Computed values

In2SbBi in P4mm, Te substituting for Bi, 1 in 8 by PBE+D3(BJ) → lattice constant a 4.893 Å, lattice constant c 4.783 Å, mean distance from the doped site to its 4 nearest neighbours 3.032 Å, change in volume per atom 0.262 %
Fe3Pt, thin (111)-oriented layer, thickness ~9 Å, Cu replacing the outermost Fe atoms by PW91 → net moment 1.2 μB/atom
Fe2AsCl in P4mm, #99, 2D sheet, 2L by LDA → density of states within about 0.2 eV of the Fermi level 0.480 states/eV per atom, spin polarisation near the Fermi level 42.98 %, largest spin moment on one atom 2.326 μB
FeCoTe2 in P-4m2, #115 by LDA → bulk modulus 51 GPa
anatase iridium dioxide by r2SCAN → lattice constant a 3.886 Å, lattice constant c 9.577 Å, density 10.30 g/cm³, mean distance to the nearest neighbour 1.977 Å, shortest distance between two atoms 1.977 Å; vs experimental value: IrO2 (tetragonal, P42/mnm): density = 11.7 g/cm³ (298 K)
TaTi3Si4 in Pmmm, #47, substitutional Sn impurity at the Si site (SnSi) (site 2 of 2), 6.25% Sn doping by r2SCAN → density of states within about 0.4 eV of the Fermi level 0.551 states/eV per atom
Nb3S4 in P6_3/m, #176, neutral He in an interstitial position (He(i)), calculated in a cell of 28 atoms by r2SCAN → largest shift of a host atom 0.004 Å
ZnSiN2 in R3m, Ga substituting for Si, 1 in 7 by PBEsol → theoretical widest gap near the Fermi level 0.882 eV, theoretical gap between filled and empty levels 0.000 eV
SnO, sheet by HSE06 → theoretical band gap 3.9 eV
AuCu2 in P-3m1, (11-20) surface, 5.6 Å film by PBE → mean distance to the nearest neighbour 2.501 Å, distance between the film's outermost nuclei 4.274 Å, shortest distance between two atoms 2.428 Å
CoAuSi2 in Pmc2_1, #26 by PBE → lowest optical phonon at the zone centre (negative if imaginary) 54.56 cm⁻¹
zinc-blende CdTe in F-43m, In substituting for Cd, 1 in 16 by PBEsol (remark: doubtful) → net spin moment of the cell 0.499 μB, largest spin moment on one atom 0.103 μB
GeO (germanium(II) oxide) in P4/nmm, #129, 2D sheet, 3L by GLLB-SC → mean electron mass 0.40 m_e
GaAlNAs in P3m1, Se substituting for As, 1 in 9 by r2SCAN → density of states within about 0.4 eV of the Fermi level 0.067 states/eV per atom
K2PdC2 in P-3m1, #164 by r2SCAN → lattice constant a 5.113 Å, lattice constant c 5.260 Å; vs experimental value: a = 5.076 Å (4 K, neutron powder diffraction)
rutile TiO2 in P42/mnm, (101) surface, 12.5 Å film by PBE → electron affinity 4.6 eV; vs experimental value: TiO2 (rutile, P42/mnm): electron affinity = 3.9 eV (approximate)
3C-gallium(III) phosphide, substitutional S impurity at the P site (SP), 1 of 16 replaced by PBE → lattice constant a 5.530 Å, mean distance from the doped site to its 4 nearest neighbours 2.478 Å, change in volume per atom 1.077 %
rocksalt quicklime (001) surface in Fm-3m, #225, 4.8-Å-thick slab by HSE06@PBE → electron affinity 1.2 eV; vs experimental value: CaO (Fm-3m): electron affinity = 0.8 eV (approximate)
NiSnBr6 in R3, #146 by SevenNet-0 (machine-learned potential) (remark: doubtful: it includes the strain energy of another functional's geometry) → energy of formation -0.7 eV/atom
InAlS3 (10-10) surface in R-3, #148, 7.3-Å-thick slab by SCAN → theoretical smallest direct gap 1.823 eV
TiMoCo in Ima2, (010) surface, 8.8 Å film by r2SCAN → work function 3.6 eV
delafossite copper indium oxide (11-20) surface in R-3m, #166, 6.7-Å-thick slab by r2SCAN → ionization energy 4.6 eV
Sb2Se3 (antimony triselenide), neutral Se vacancy (VSe) (site 2 of 3) in a sheet, calculated in a cell of 30 atoms by WC → electron affinity 4.4 eV
Zr2Ta5C7 in C2/m, #12, substitutional F impurity at the C site (FC) (site 3 of 4), 1 of 21 replaced by r2SCAN+D3(BJ) → density of states within about 0.4 eV of the Fermi level 0.256 states/eV per atom
Ti4S4TeSe3 in P3m1 by PBE+D3(BJ) → energy of formation -1.2 eV/atom
SnGeSi8C10 in Pm, #6 by PBEsol → density 4.021 g/cm³, mean distance to the nearest neighbour 1.901 Å, lattice constant a 5.453 Å, lattice constant b 3.145 Å, lattice constant c 13.04 Å, β of the conventional cell 98.02 °
Ta2WMoS8 in P1, #1 by PBE (remark: doubtful) → density of states within about 0.4 eV of the Fermi level 0.408 states/eV per atom
cubic aluminium phosphide (110) surface, 7.7-Å-thick slab by LDA → electron affinity 4.5 eV
TaNb3C4 in Pm-3m, neutral Nb-on-Ta antisite, 32-atom cell by PW91 (remark: doubtful: the k-mesh, or the interpolation on it, may be too coarse) → density of states within about 0.4 eV of the Fermi level 0.354 states/eV per atom
Ba2SrHf3O9 in Cmmm, #65 by PBE → density 7.814 g/cm³, mean distance to the nearest neighbour 2.264 Å, lattice constant a 5.935 Å, lattice constant b 17.79 Å, lattice constant c 4.194 Å, mean distance from Hf to its 6 nearest neighbours 2.097 Å
WMoS2Se2 in Pm, #6, 2D sheet, 1 monolayer by r2SCAN+D3(BJ) (remark: doubtful) → electron affinity 4.4 eV
Pd2Te2SeS in P3m1, #156 by r2SCAN+D3(BJ) → density of states within about 0.4 eV of the Fermi level 0.437 states/eV per atom